Formula & Symmetry & Functional & Remark & Result & expt. \\
\hline
SrCaTiO₄ & I4mm & DD-r²SCANH with spin-orbit coupling & - & excess of the least direct gap over the band gap by DD-r2SCANH 0.22 eV & - \\
HgCdI₄ & C2/m & HSE06+D3 & - & computed band gap 1.9 eV & - \\
TlPm₂I₂ & R3̄m & rev-vdW-DF2 & 4f levels left out & computed band gap 0.0 eV & - \\
DyOBr & P4/nmm & r²SCAN+D4 & 4f moments left out & net magnetic moment 0.0 μB per atom & saturation moment per atom 3.067 μB (tetragonal layered, DyOCl-type, single crystal, in a saturating field, 2 K, isothermal magnetisation) \\